DFT results

magnesium tin selenide Mg2SnSe4 (P2/m, monoclinic) by r²SCAN+rVV10 → volume 23.2 Å³/atom
Zr9Sn4N6 (R-3m) by r2SCAN → formation energy -1.36 eV/atom
HfTi5N5 (C2/m), (010) surface by r2SCAN → adsorption energy of F by r2SCAN -2.30 eV
sodium bismuth sulfide NaBiS2 (I41/amd, tetragonal) by r2SCAN → formation energy -0.85 eV/atom
Se1 Si4 Sr3 (Pnma, orthorhombic) by r2SCAN → net magnetic moment 0.00 μB/atom
Al3 Be2 Li3 S10 Zn2 (Pna21, orthorhombic) by r2SCAN → net magnetic moment 0.00 μB/atom
La4 O4 Se3 (Amm2, orthorhombic) by HSE06 → volume 21.1 Å³/atom; vs experiment: volume 21.19 Å³/atom (diffraction)
scandium vanadium oxide ScV2O4 (I41/amd, tetragonal) by r2SCAN → net magnetic moment 0.00 μB/atom